Compound  Symmetry  Method  Result  experiment
triclinic C<sub>20</sub>H<sub>22</sub>Br<sub>2</sub>N<sub>2</sub>O<sub>2</sub>  #2  r²SCAN+rVV10 shifted to the HSE06 gap  refractive index at 589 nm in a direction 23° from the a axis 1.61; n (λ = 589 nm, E at 48° to b) 1.96; index of refraction at 589 nm for light polarized 42° from the c-axis 2.18  -
trigonal HgAlSeBr  #156  r²SCAN+rVV10 shifted to the HSE06 gap  ordinary refractive index at 589 nm 2.58; refractive index n in the crystallographic c direction at λ = 589 nm 2.42  -
hexagonal NaNbSeS  #186  r²SCAN shifted to the HSE06 gap  ordinary refractive index at 589 nm 4.72; refractive index n in the crystallographic c direction at λ = 589 nm 3.27  -
trigonal CsYMnI<sub>6</sub>  #149  r²SCAN+U+rVV10 shifted to the HSE06 gap  ordinary refractive index at 589 nm 1.97; refractive index n in the crystallographic c direction at λ = 589 nm 1.94  -
monoclinic CaCdI<sub>4</sub>  #12  r²SCAN+rVV10 shifted to the HSE06 gap  refractive index at 589 nm nearly normal to the bc plane 2.16; index of refraction at 589 nm for light polarized 6° from the c-axis 2.19; refractive index n along [010] at λ = 589 nm 2.19  -
GeAt2  R-3m  r²SCAN shifted to the HSE06 gap+SOC  ordinary refractive index at 589 nm 4.45; refractive index n in the crystallographic c direction at λ = 589 nm 3.65  -
triclinic C<sub>26</sub>H<sub>26</sub>Cd<sub>2</sub>N<sub>4</sub>O<sub>10</sub>  #2  r²SCAN+rVV10 shifted to the HSE06 gap  refractive index at 589 nm in a direction 49° from the a axis 1.61; n (λ = 589 nm, E at 31° to b) 1.80; index of refraction at 589 nm for light polarized 40° from the c-axis 1.88  -
triclinic RbCON<sub>4</sub>H  #2  r²SCAN shifted to the HSE06 gap  index of refraction at 589 nm for light polarized 18° from the c-axis 1.44; refractive index at 589 nm in a direction 36° from the a axis 1.72; n (λ = 589 nm, E at 39° to b) 1.75  -
C24H20BCs  I-42m  r²SCAN+rVV10 shifted to the HSE06 gap  ordinary refractive index at 589 nm 1.82; refractive index n in the crystallographic c direction at λ = 589 nm 1.73  -
monoclinic C<sub>6</sub>H<sub>5</sub>N<sub>3</sub>O  #14  r²SCAN+rVV10 shifted to the HSE06 gap  refractive index n along [010] at λ = 589 nm 1.83; refractive index at 589 nm in a direction 14° from the a axis 1.86; index of refraction at 589 nm for light polarized 41° from the c-axis 1.98  -
monoclinic Y<sub>3</sub>GeO<sub>5</sub>(OH)<sub>3</sub>  #11  r²SCAN shifted to the HSE06 gap  index of refraction at 589 nm for light polarized 50° from the c-axis 1.85; refractive index n along [010] at λ = 589 nm 1.86; refractive index at 589 nm in a direction 35° from the a axis 1.86  -
stannite Ag<sub>2</sub>CdGeSe<sub>4</sub>  -  r²SCAN+rVV10 shifted to the HSE06 gap  ordinary refractive index at 589 nm 2.97; refractive index n in the crystallographic c direction at λ = 589 nm 3.19  -
orthorhombic Bi<sub>3</sub>InO<sub>7</sub>  #20  r²SCAN shifted to the HSE06 gap  refractive index n<sub>a</sub> at 589 nm 1.49; refractive index n along [010] at λ = 589 nm 2.58; refractive index n in the crystallographic c direction at λ = 589 nm 2.27  -
rhombohedral CsCeIn<sub>2</sub>Br<sub>6</sub>  #146  r²SCAN+U shifted to the HSE06 gap  ordinary refractive index at 589 nm 1.86; refractive index n in the crystallographic c direction at λ = 589 nm 1.84  -
triclinic KIBr<sub>6</sub>  #1  r²SCAN+rVV10 shifted to the HSE06 gap  refractive index at 589 nm in a direction 23° from the a axis 2.41; index of refraction at 589 nm for light polarized 46° from the c-axis 2.55; n (λ = 589 nm, E at 20° to b) 2.69  -
monoclinic Cs<sub>2</sub>SiSe<sub>4</sub>  #12  r²SCAN+rVV10 shifted to the HSE06 gap  refractive index n along [010] at λ = 589 nm 2.09; index of refraction at 589 nm for light polarized 11° from the c-axis 2.12; refractive index at 589 nm in a direction 21° from the a axis 2.53  -
Bi3TeCl7  P3m1  r²SCAN+rVV10 shifted to the HSE06 gap  ordinary refractive index at 589 nm 2.46; refractive index n in the crystallographic c direction at λ = 589 nm 2.36  -
monoclinic C<sub>13</sub>H<sub>12</sub>N<sub>2</sub>O<sub>2</sub>  #9  r²SCAN+rVV10 shifted to the HSE06 gap  index of refraction at 589 nm for light polarized 33° from the c-axis 1.71; refractive index at 589 nm in a direction 46° from the a axis 1.89; refractive index n along [010] at λ = 589 nm 1.90  -
SrPb(CN2)Cl2  Cm  r²SCAN shifted to the HSE06 gap+SOC  index of refraction at 589 nm for light polarized 20° from the c-axis 1.94; refractive index n along [010] at λ = 589 nm 1.97; refractive index at 589 nm in a direction 12° from the a axis 2.33  -
rhombohedral TlBe<sub>2</sub>(BO<sub>3</sub>)F<sub>2</sub>  #155  r²SCAN shifted to the HSE06 gap  ordinary refractive index at 589 nm 1.68; refractive index n in the crystallographic c direction at λ = 589 nm 1.65  -
monoclinic TlGdBeF<sub>6</sub>  #11  r²SCAN shifted to the HSE06 gap  refractive index at 589 nm in a direction 50° from the a axis 1.62; index of refraction at 589 nm for light polarized 27° from the c-axis 1.63; refractive index n along [010] at λ = 589 nm 1.63  -
monoclinic CsKAgSb  #11  r²SCAN+rVV10 shifted to the HSE06 gap  refractive index at 589 nm in a direction 28° from the a axis 2.73; index of refraction at 589 nm for light polarized 44° from the c-axis 3.45; refractive index n along [010] at λ = 589 nm 4.15  -
huanzalaite (magnesium tungsten oxide)  -  r²SCAN shifted to the HSE06 gap  refractive index n along [010] at λ = 589 nm 2.09; refractive index at 589 nm in a direction 34° from the a axis 2.17; index of refraction at 589 nm for light polarized 35° from the c-axis 2.20  refractive index 2.167 (at 1064 nm, greatest principal value, prisms)
Mg2BN2Cl  Pbca  r²SCAN shifted to the HSE06 gap  refractive index n<sub>a</sub> at 589 nm 1.80; refractive index n along [010] at λ = 589 nm 1.88; refractive index n in the crystallographic c direction at λ = 589 nm 1.86  -